Simulation summary

Sm2O3 (space group Ia-3) by HSE06 → volume per atom 16.3 Å3/atom [experimental value: volume 16.25 Å³/atom (diffraction)]
WOs (space group Pnma) by PBE → volume per atom 15.3 Å3/atom
chalcopyrite GaAlAs2 (space group I-42d) by HSE06 → volume per atom 22.9 Å3/atom
Cd3AsI3 (space group Amm2) by r2SCAN → volume per atom 38.1 Å3/atom
SrCaTiO4 (space group Aem2) by r2SCAN → volume per atom 13.0 Å3/atom
Sr2La2MoO8 (space group P-1) by r2SCAN → volume per atom 14.5 Å3/atom
LiCrPO4 (space group P21/m) by r2SCAN+U+rVV10 → volume per atom 10.3 Å3/atom
BC2N (space group R3m) by r2SCANh → volume per atom 5.8 Å3/atom
NiGeS (space group Pca21) by r2SCAN+rVV10 → volume per atom 14.6 Å3/atom
Cs2ZnMnF6 (space group P4/mmm) by r2SCAN+U → volume per atom 15.6 Å3/atom
CaHgZn (space group P63/mmc) by r2SCAN → volume per atom 23.1 Å3/atom
BaCd(CO3)2 (space group R-3) by r2SCAN → volume per atom 13.9 Å3/atom
RbKMo2F6 (space group I4/mmm) by r2SCAN+U → volume per atom 18.4 Å3/atom
HfCo2Si2 (space group I4/mmm) by PBE → volume per atom 13.4 Å3/atom
Y7Pt3 (space group P63mc) by r2SCAN → volume per atom 26.9 Å3/atom
T′-La2PdO4 (space group I4/mmm) by PBE → volume per atom 15.1 Å3/atom [experimental value: volume 14.82 Å³/atom (diffraction)]